Simulation summary

## ordered Mg0.75Zn0.25O (space group P4/mmm)
PET-MAD-S 1.6 (machine-learned potential) results
volume per atom: 9.4 Å^3/atom

## CaMg2N2 (space group P-3m1)
PBEsol results
volume per atom: 13.0 Å^3/atom

## β-LiAl (space group Fd-3m)
r2SCAN results
volume per atom: 15.9 Å^3/atom

## GaAl2As3 (space group Imm2)
PBEsol results
volume per atom: 22.9 Å^3/atom

## fluorite-type TiH2, ε_biax = -3% in the (001) plane
PBEsol results
volume per atom: 6.9 Å^3/atom
experiment: unstrained TiH2 (Fm-3m): volume = 7.42 Å³/atom (diffraction)

## NbIr (space group Pmma)
PBEsol results
volume per atom: 15.7 Å^3/atom
experiment: NbIr (P4/mmm): volume = 15.65 Å³/atom (diffraction)

## AlBPSb (space group P3m1), +1.6% uniaxial strain along [0001]
PBEsol+SOC results
volume per atom: 19.6 Å^3/atom

## rock-salt NaCl (space group Fm-3m), +0.75% biaxial strain in the (001) plane
SevenNet-0+D3(BJ) (machine-learned potential) results
volume per atom: 22.0 Å^3/atom
experiment: unstrained NaCl (Fm-3m): volume = 22.43 Å³/atom (diffraction)

## RhCuAl2 (space group Fm-3m)
LDA results
volume per atom: 12.8 Å^3/atom

## IrCuAl3 (space group P3m1)
PBEsol results
volume per atom: 15.2 Å^3/atom

## rock-salt BaSe (space group Fm-3m)
PBE results
volume per atom: 37.1 Å^3/atom
experiment: volume = 35.94 Å³/atom (diffraction)

## hcp Li (space group P6_3/mmc), uniaxial strain ∥ [0001]: -1.5%
revPBE+D3(BJ) results
volume per atom: 17.0 Å^3/atom
experiment: unstrained Li (P63/mmc): volume = 21.34 Å³/atom (78 K, diffraction)